| Crystal | Space group | System | Functional | Remark | Result | experiment |
|---|---|---|---|---|---|---|
| Cu3CrF7 | C2/c | - | PBE+U | - | maximum local spin moment 2.910 μ_B | - |
| SnO | - | sheet | HSE06@PBE | - | EA 2.2 eV | - |
| Ta2Nb4AsP5 | Cm | under uniaxial strain of -2% in the [010] direction | DFT (PBEsol) | - | V/N 16 Å³/atom | - |
| Zn6SSe3Te2 | P3m1 | P = 4.5 GPa | HSE06@PBE | - | computed electronic band gap 1.3 eV | - |
| HfVN2 | P-6m2 | on the lattice of HfTiN2 | DFT (PBE) | - | electronic DOS in a window of about ±0.2 eV centered on the Fermi energy 0.647 states/eV per atom; mean Fermi speed 2.839 10⁵ m/s | - |
| YSc3InN5 | Imm2 | - | DFT (PBE) | - | m_e* 0.30 m₀ | - |
| dhcp palladium | - | +3% (0001) biaxial strain | MEAM (force field) | - | frequency of the lowest Γ-point optical mode (negative values denote imaginary frequencies) 71.10 cm-1 | - |
| Ag2BiSb | P-6m2 | - | SevenNet-0 (machine-learned potential) | - | frequency of the lowest Γ-point optical mode (negative values denote imaginary frequencies) 27.60 cm-1 | - |
| NaCl-type scandium monobismuthide | - | - | DFT (PBEsol) | - | V/N 26 Å³/atom | - |
| In2AlN3 | Cmc2_1 | under uniaxial strain of -3% in the [010] direction, other dimensions fixed | DFT (PBEsol) | - | strain energy per atom 10.85 meV atom⁻¹; uniaxial stress σ (positive in tension) -8.101 GPa | - |
| wurtzite InAs | P63mc | - | DFT (LDA) | - | lattice constant a 4.258 angstrom; unit-cell edge length c 7.001 angstrom; ρ_calc 5.732 g/cm^3; mean nearest-neighbour (NN) spacing 2.611 angstrom; shortest As–neighbor distance in the first coordination shell 2.611 angstrom; maximum distance from As to its first-shell neighbors 2.619 angstrom | a = 4.274 Å (wurtzite); InAs (F-43m): density = 5.66 g/cm³ (given as specific gravity) |
| Cd2Zn2S3Se | P3m1 | +1.5% uniaxial strain along [0001] | DFT (PBEsol) | - | strain energy per atom 1.362 meV atom⁻¹; uniaxial stress σ (positive in tension) 1.390 GPa | - |
| Mg4GeSiO8 | F-43m | - | DFT (PBEsol) | - | m_e* 0.36 m₀ | - |
| ZrWMoC2 | R3m | - | PET-OMat-S (machine-learned potential) | - | bulk modulus K 219 GPa | - |
| monoclinic wolframite scandium orthoniobate | - | +2% (001) biaxial strain | DFT (PBEsol) | - | V/N 12 Å³/atom | - |
| Fe4PtNi3 | C2/m | +0.5% (001) biaxial strain | DFT (PBE) | - | electronic DOS in a window of about ±0.2 eV centered on the Fermi energy 0.644 states/eV per atom; spin polarisation of the electronic states near the Fermi level -47.85 %; maximum local spin moment 2.738 μ_B; strain energy per atom 0.454 meV atom⁻¹; mean biaxial stress (tension positive) 1.318 GPa | - |
| B2 nickel beryllide | - | - | DFT (r2SCAN) | - | electronic DOS in a window of about ±0.2 eV centered on the Fermi energy 0.443 states/eV per atom; mean Fermi speed 4.262 10⁵ m/s | - |
| CoFe | Cmmm | under uniaxial strain of +1.5% in the [001] direction | rSCAN | - | computed electronic band gap 0.0 eV | unstrained CoFe (phase not stated): band gap = 0 eV (metallic, no gap) |
| matlockite (PbFCl) | P4/nmm | at 4 GPa | DFT (r2SCAN) | - | computed minimum direct energy gap 3.997 eV | PbFCl (P4/nmm) at ambient pressure: band gap = 5.2 eV (single crystal, reflection spectroscopy) |
| 14H-carborundum | - | - | DFT (PBE) | doubtful: it includes the strain energy of another functional's geometry | E_f -0.3 eV per atom | SiC (β, cubic, F-43m): formation enthalpy = -65.3 kJ/mol (298 K) |
| Cs6CoZnCl10 | I-42m | -0.8% uniaxial strain along [110] | DFT (PBEsol) | - | V/N 33 Å³/atom | - |
| Hf3NbS8 | P2/m | under uniaxial strain of +3% in the [010] direction | r2SCAN+D3(BJ) | - | lattice constant a 6.136 angstrom; b-axis lattice constant 3.656 angstrom; unit-cell edge length c 11.65 angstrom; ρ_calc 5.620 g/cm^3; mean nearest-neighbour (NN) spacing 2.510 angstrom; shortest Hf–neighbor distance in the first coordination shell 2.515 angstrom | - |
| Hf2ZrTiO8 | P-42m | -1.5% (001) biaxial strain | DFT (r2SCAN) | - | computed minimum direct energy gap 3.983 eV | - |
| CoPd | P63/mmc | - | DFT (PBE) | doubtful: it includes the strain energy of another functional's geometry | E_f 0.1 eV per atom | - |